Computed values

Compound & Space group & Case & Method & Remark & Result & lab value \\
\hline
tetragonal FeNi$_{2}$(110) slab & I4/mmm & 3.6 Å thick film & AM05 & - & net moment 1.46 μB per atom & - \\
HfTiN2 & P4/mmm & Sn substituting for Ti, 1 in 8 & MACE-MPA-0 (machine-learned potential) & - & substitution energy 6.08 eV & - \\
monoclinic ordered Al$_{0.375}$Ga$_{0.625}$As & Cm & - & PBE & - & hole mass (harmonic mean over directions) 0.115 m_e & - \\
tetragonal AlBN$_{2}$ & P$\bar{4}$m2 & neutral missing nitrogen atom, -1.2% biaxial strain in the (001) plane, 64-atom supercell & HSE06@PBE & - & computed widest gap near the Fermi level 2.293 eV; computed gap between filled and empty levels 1.088 eV; net spin moment of the cell 1 μB; largest spin moment on one atom 0.054 μB & - \\
rhombohedral GeSb$_{2}$Te$_{4}$ & R3m & nanosheet, 1-layer & HSE06 & - & computed band gap 0.67 eV & - \\
tetragonal HfZr$_{2}$N$_{3}$ & I4/mmm & - & PET-MAD-S 1.6 (machine-learned potential) & without LO-TO splitting & top optical phonon 492 cm⁻¹ & - \\
triclinic BiSbAs$_{2}$O$_{10}$ & P$\bar{1}$ & neutral missing oxygen atom (site 2 of 5), supercell size: 28 atoms & PBE & - & largest shift of a host atom 0.210 Å & - \\
HfO$_{2}$ & - & (100) slab, roughly 12 Å in thickness, outermost O sites occupied by Se & PBEsol & - & ionization potential 5.29 eV & - \\
orthorhombic ordered MnGa$_{0.5}$Al$_{0.5}$(110) slab & Pmmm & 13.0 Å thick film & PBE & - & net moment 1.29 μB per atom & - \\
vacancy-ordered double perovskite Rb$_{2}$WCl$_{6}$ & - & - & PET-MAD-S 1.6 (machine-learned potential) & - & volume 27.0 Å³ per atom & volume 27.42 Å³/atom (293 K, diffraction) \\
Sc2TaNbO8 & P2 & - & RPBE & - & volume 12.2 Å³ per atom & - \\
corundum-type In$_{2}$O$_{3}$(0001) slab & - & 7.3 Å thick film & PBE+D3(BJ) & doubtful: it includes the strain energy of another functional's geometry & surface energy 1.34 J/m² & - \\
CoCu & - & (11-20) film, about 7 Å thick & PBE & - & density of states within about 0.2 eV of the Fermi level 1.054 states/eV per atom; spin polarisation near the Fermi level -71.34 %; largest spin moment on one atom 1.799 μB & - \\
hexagonal WN(10$\bar{1}$0) slab & P6$_{3}$/mmc & 9.8 Å thick film & PBE & - & surface energy 1.10 J/m² & - \\
cubic LuAu$_{2}$In(110) slab & Fm$\bar{3}$m & 7.4 Å thick film & PBE & - & surface energy 0.87 J/m² & - \\
cubic C & Fd$\bar{3}$m & aluminum on a lattice site, 1/54 substitution & LDA & doubtful: it includes the strain energy of another functional's geometry & substitution energy 7.58 eV & - \\
M-YNbO$_{4}$ & - & - & LDA & - & computed band gap 3.62 eV & band gap 4.4 eV (transmittance) \\
hexagonal InAlS$_{3}$ & P6$_{3}$/mmc & neutral missing aluminum atom, vs. pure elements, 30 atoms/cell & LDA & - & defect formation energy 4.69 eV & - \\
Ge2Si5 & Cm & neutral Ge vacancy (site 3 of 4), 42-atom cell & GFN1-xTB (tight binding) & - & computed gap between filled and empty levels 0.000 eV & - \\
Sr2TiNbO6 & I4/m & Sc substituting for Sr, 1 in 6 & PBEsol & - & substitution energy 1.59 eV & - \\
Zn2SSe & P3m1 & - & r²SCAN & - & computed smallest direct gap 2.018 eV & - \\
vacancy-ordered double perovskite Cs$_{2}$ZrI$_{6}$(111) slab & - & 13.3 Å thick film & PBEsol & - & computed band gap 1.80 eV & - \\
Ba2Se3S & Pc & - & LDA & doubtful & hole mass (harmonic mean over directions) 1.255 m_e & - \\
hexagonal V$_{2}$N & - & neutral missing nitrogen atom (site 1 of 2), nitrogen-rich, 27 atoms/cell & revPBE & doubtful: it includes the strain energy of another functional's geometry & defect formation energy 2.99 eV & - \\